Simulation summary

At the DFT (PBEsol) level, YOs2 (Fd-3m) shows a calculated E<sub>g</sub> of 0.0 eV. When YOs2 (C14, P63/mmc) is measured, the band gap is 0 eV (a metal, no gap). At the r2SCAN meta-GGA level, Ag<sub>2</sub>AsMn<sub>2</sub>S<sub>6</sub> (C2, No. 5) (remark: doubtful) shows a volume per atom of 19 Å3/atom. According to HSE06 hybrid DFT, CaInVF6 (P312) (+2% uniaxial strain along [0001], other dimensions held) has an average nearest-neighbor distance of 2.090 Å, a shortest V nearest-neighbour distance of 1.955 Å and a largest V–ligand distance in the first coordination shell of 1.955 Å. At the HSE06 hybrid DFT level, Cd<sub>2</sub>PbSe<sub>4</sub>Zn (Pm, No. 6) shows a calculated lowest direct bandgap of 2.033 eV. According to SCAN, SnSi6CGe6 (Cm) has a D(E) averaged from about 0.4 eV below to about 0.4 eV above E<sub>F</sub> of 0.067 states/eV per atom. According to r2SCAN meta-GGA, CaCuOS (P4/nmm, No. 129) has a volume per atom of 18 Å3/atom. According to vdW-DF-cx, Ag<sub>3</sub>As<sub>2</sub>CsRb<sub>2</sub> (R-3m, No. 166) has a hole effective mass (harmonic mean over directions) of 0.805 m0. According to r2SCAN meta-GGA, CMoNZr (R3m, No. 160) (pressurized to 6 GPa) has an a of 3.162 Å, a unit-cell edge length c of 15.40 Å, a density ρ of 7.967 g/cc, an average nearest-neighbor distance of 2.200 Å, a shortest Zr nearest-neighbour distance of 2.257 Å and a largest Zr–ligand distance in the first coordination shell of 2.258 Å. According to MS-PBEl, AlMn<sub>2</sub>Pd<sub>3</sub> (P4mm, No. 99) (AFM, alternating (101) planes) has a D(E) averaged from about 0.4 eV below to about 0.4 eV above E<sub>F</sub> of 0.425 states/eV per atom and a max. atomic spin moment m<sub>s</sub> of 3.979 Bohr magnetons. According to DFT (PBEsol), La<sub>2</sub>MoO<sub>6</sub> (I-42m, No. 121) has a volume per atom of 16 Å3/atom. In experiments on La2MoO6 (I-42m), the volume is 14.85 Å³/atom (diffraction). At the vdW-DF-C09 level, Cr<sub>2</sub>GaN (R3m, No. 160) (FM spin arrangement) shows a magnetic moment per atom of 0.1 μ_B/atom. According to vdW-DF, ordered Cd<sub>0.8</sub>Hg<sub>0.2</sub>S (R-3m, No. 166) (in the unit cell of Pb<sub>4</sub>HgS<sub>5</sub>) has a calculated E<sub>g</sub> of 0.0 eV. At the PBEsol+SOC level, ReF6 (R-3) (remark: doubtful: the gap is so narrow that the bands may be crossed or inverted) shows a calculated E<sub>g</sub> of 0.0 eV. According to r2SCAN meta-GGA, Ga5AlP4Sb2 (Pmm2) has an a of 4.012 Å, a b-axis lattice constant of 12.06 Å, a unit-cell edge length c of 5.681 Å, a density ρ of 4.490 g/cc and an average nearest-neighbor distance of 2.418 Å. According to MS2, Fe<sub>6</sub>SiZn (P-6m2, No. 187) has a D(E) averaged from about 0.2 eV below to about 0.2 eV above E<sub>F</sub> of 0.738 states/eV per atom, a degree of spin polarisation around E<sub>F</sub> of -22.92 % and a max. atomic spin moment m<sub>s</sub> of 2.243 Bohr magnetons. According to HSE06 hybrid DFT, O<sub>5</sub>Ta<sub>2</sub> (C2/m, No. 12) ([001]–[010] shear strain: +1.5%) has a calculated E<sub>g</sub> of 4.7 eV. Experiment gives unstrained O5Ta2 (phase not stated) a band gap of 4.0 eV (approximate).